In experiments on YAg (Pm-3m), the bulk modulus is 70.1 GPa (single crystal, from measured single-crystal elastic constants). r2SCAN predicts that YAg (Pm-3m) has an incompressibility of 73 GPa.
HSE06+D3 gives Au3Sb(NO2)4(NO3)16 (P-1) a calculated energy gap including spin-orbit interaction of 3.26 eV, a ρ_calc of 2.94 g/cc and an E_compound − E_competing phases of 19 meV per atom.